Simulation summary

Compound	Space group	Case	Method	Remark	Result	expt.
Li<sub>4</sub>CuFeO<sub>4</sub>	P2/m, No. 10	-	r2SCAN+rVV10	-	magnetic moment 0.34 μB per atom	-
CaSrSn<sub>2</sub>O<sub>6</sub>	P4/mmm, No. 123	-	AM05	doubtful	hole effective mass (harmonic mean over directions) 1.031 m_e	-
SnVS4	-	sheet	r2SCAN+rVV10	-	magnetic moment 0.16 μB per atom	-
HfTiCN	P3m1	on the lattice of HfZrCN	WC	-	calculated band gap 0.00 eV	-
GaAlN<sub>2</sub>	R3m, No. 160	-	HSE06@PBE	-	calculated minimum direct band gap 3.801 eV	-
Mg<sub>2</sub>Pt	P6<sub>2</sub>22, No. 180	-	PBEsol	-	mean density of states in a window of roughly ±0.4 eV centred on E<sub>F</sub> 0.348 states/eV per atom	-
SrHfBi2Sb4	P4/mmm	at 4 GPa	PBEsol	-	unit-cell edge length a 5.075 Å; lattice parameter c 7.970 Å; density 9.475 g/cm^3; mean distance to the closest neighbouring atom 3.173 Å; smallest first-neighbour distance of bismuth 3.116 Å; first-shell Bi bond distance (max.) 3.985 Å	-
Pb<sub>3</sub>SnTi<sub>2</sub>O<sub>9</sub>	P4mm, No. 99	-	MACE-MPA-0 (machine-learned potential)	-	min. optical phonon freq. at Γ (imag. as negative) 25.99 1/cm	-
GaP	R-3m, No. 166	(11-20) plane strained biaxially by +2%, remaining dimensions unchanged	HSE06@PBE	-	calculated band gap 1.29 eV	unstrained GaP (F-43m): band gap 2.26 eV (300 K)
rock-salt LiCl	-	-	r²SCAN	-	calculated band gap 7.44 eV	band gap 9.33 eV
SiSn	I-4m2, No. 119	-	GFN1-xTB (tight binding)	-	average volume per atom 18.9 Å3/atom	-
orthorhombic GeS	Pnma, No. 62	uniaxially strained by +2% along [010], zero transverse strain	HSE06@PBE	-	calculated band gap 1.84 eV	unstrained GeS (orthorhombic, Pnma): band gap 1.74 eV (4.2 K)